Simulation summary

Crystal  Space group  System  Theory  Mean atomic volume [A^3/atom]  experiment
NbSSe  P-6m2  uniaxially strained by +1.5% along [1-100]  PBE+D3(BJ)  20.0  -
GeSi4  R3m  uniaxially strained by +2% along [0001]  GGA-PBEsol  20.8  -
Cs  Im-3m  -  r²SCAN  123.4  volume 110.45 Å³/atom (5 K, diffraction)
B2 TiRu  Pm-3m  -  GGA-PBEsol  14.1  volume 14.47 Å³/atom (diffraction)
Zr2InS3  P-3m1  at 1 GPa  DFT-LDA  19.8  -
tetragonal MgF2  -  -1.2% (001) biaxial strain  PET-OMAD-S (machine-learned potential)  10.8  unstrained MgF2 (P42/mnm): volume 10.73 Å³/atom (diffraction)
IrCuAl2  P4/mmm  -  GGA-PBE  13.5  -
rutile GeO2  -  +2.25% (110) biaxial strain  rigid-ion Morse (force field)  9.7  unstrained GeO2 (P42/mnm): volume 9.22 Å³/atom (diffraction)
BCT-ZnO  -  -  PW91  12.8  ZnO (P63mc): volume 11.90 Å³/atom (293 K, diffraction)
Pb4S3Se  Cmmm  -3% (001) biaxial strain  PET-OMat-S (machine-learned potential)  26.8  -
SiO2  Cmce  -  MACE-MPA-0+D3(BJ) (machine-learned potential)  17.4  SiO2 (P3121): volume 12.56 Å³/atom (diffraction)
NbWMo2S8  Pmm2  uniaxially strained by +0.8% along [100]  rev-vdW-DF2  18.2  -